DFT results

r2SCAN+rVV10 gives TiSnMoO₇ (P2₁/c) a crystal density of 5.39 g/cm3, a ΔE vs. competing phases of 39 meV atom⁻¹ and a cohesive energy per atom of 5.83 eV/atom.
DFT-r2SCAN predicts that molybdenum mononitride (P6₃/mmc) has a G of 225 GPa and an E-modulus of 562 GPa. In the lab, MoN (P63mc) shows a shear modulus of 190 GPa (ultrasonic sound velocities).
r2SCAN+rVV10 predicts that NbWTe₄ (Pmn2₁) has a crystal density of 8.34 g/cm3, a ΔE vs. competing phases of 17 meV atom⁻¹, a cohesive energy per atom of 4.51 eV/atom and an electronic DOS g(EF) of 0.37 per eV per atom.
rev-vdW-DF2 gives ZrSnSe₄ (Cmc2₁) an atomic volume of 26.5 Å³/atom.
DFT-r2SCAN predicts that Ir₁₀Au₂₂Be₁₅ (P2/m) has a crystal density of 16.27 g/cm3, a ΔE vs. competing phases of 9 meV atom⁻¹, a cohesive energy per atom of 4.65 eV/atom and an electronic DOS g(EF) of 0.21 per eV per atom.
DFT-r2SCAN predicts that LiY₂CuSe₄ (P2/m) has a G of 28 GPa and an E-modulus of 70 GPa.
the study of doping limits (r2SCAN+rVV10, against HSE06's band edges) predicts that SnGeTe2 (R3m) has a VBM-referenced Fermi energy at the hole-doping limit of -0.53 eV and an n-type doping limit below the CBM of 0.60 eV.
DFT-r2SCAN predicts that Ni₉Al₈Si₈ (F-43m) has a magnetic moment of 0.00 Bohr magnetons per atom.
HSE06+D3 gives GaAlSb₂ (I-42d) a magnetic moment of 0.00 Bohr magnetons per atom.
vdW-DF-cx gives niobium diselenide (P6₃/mmc) a formation enthalpy of -0.88 eV/atom.
DFT-r2SCAN gives Y₄Zr₃Nb₄C₈ (C2/m) an incompressibility of 126 GPa.
r2SCANh gives Ga₂Ge₂O₇ (P2₁/c) a computed E_gap of 4.38 eV.
DFT-PBEsol predicts that MgFe (P6/mmm) has a magnetic moment of 0.00 Bohr magnetons per atom.
r2SCAN+rVV10 gives Al₂CS (P-3m1) an incompressibility of 60 GPa.
a learned potential, on a structure that the potential relaxed and DFT didn't gives Ti2Au2Al (I4/mmm) a volume after relaxation with a machine-learning interatomic potential instead of DFT of 16.38 Å³/atom, an E_f (MLIP energy and geometry, not DFT-relaxed) of -0.354 eV/atom and a machine-learned force field energy above the hull of competing phases (MLFF-optimised geometry, not optimised by DFT) of 139 meV atom⁻¹.
r2SCANh gives PbCu₁₆Zn₈Ge₇S₃₂ (P-4) a magnetic moment of 0.00 Bohr magnetons per atom.
r2SCAN+rVV10 gives Ru₂TiSi (Fm-3m) an incompressibility of 273 GPa.
r2SCAN+U+rVV10 gives CuV2O6 (Pbcn) a G of 33 GPa and an E-modulus of 92 GPa.
DFT-r2SCAN predicts that Nb₄V₁₂Au₈C₁₁ (P3m1) has a magnetic moment of 0.00 Bohr magnetons per atom.
DFT-r2SCAN predicts that TaPd6Al (P4/mmm) has a G of 93 GPa and an E-modulus of 241 GPa.
GW (G0W0@r2SCAN) gives nitrous anhydride (P-42₁m) a computed E_gap of 6.90 eV.
r2SCAN+U predicts that α-vanadium(V) oxide has a crystal density of 3.38 g/cm3 and a ΔE vs. competing phases of 8 meV atom⁻¹. As measured, it has a density of 3.4 g/cm³ (given as relative density).
r2SCAN+rVV10 gives B₂AsP (Pna2₁) a formation enthalpy of -0.29 eV/atom.
DFT-HSE06 predicts that Ca4SiS2 (Cmcm) has a computed minimum direct band gap of 0.29 eV.
DFT-r2SCAN gives a (110)-oriented Mg₃CdO₄ surface (Pmn2₁) a surface energy σ of 1.35 J/m².
the study of a defect (r2SCAN, against HSE06's band edges) gives Ni on the Cu site in Cu₂InAlSe₃S (P1) a formation energy of the defect with the Fermi level at mid-gap, under growth conditions that favour it of 0.47 eV.
r2SCAN+rVV10 gives Ni₂SnI₆ (R3m) a largest atom-resolved magnetic moment of 1.43 μ_B, a magnetisation μ0M of 0.00 T and an energy gain of the FM state over the most stable alternative spin configuration of -3 meV per magnetic atom.
r2SCAN+rVV10 predicts that CsMgScSe2S (P21/m) has a formation enthalpy of -1.77 eV/atom.
DFT-HSE06 gives Sr₇Sn₂₃Sb₂O₃₂ (P1) (no spin) a crystal density of 5.61 g/cm3.
DFT-HSE06 predicts that Be₃Se₂S (Cmc2₁) has a computed minimum direct band gap of 4.22 eV.
r2SCANh predicts that Ga19Sn5IrO40 (Cm) has an atomic volume of 11.5 Å³/atom.
r2SCANh predicts that Mg₂₃ON₁₅H (P1) has a formation enthalpy of -0.95 eV/atom.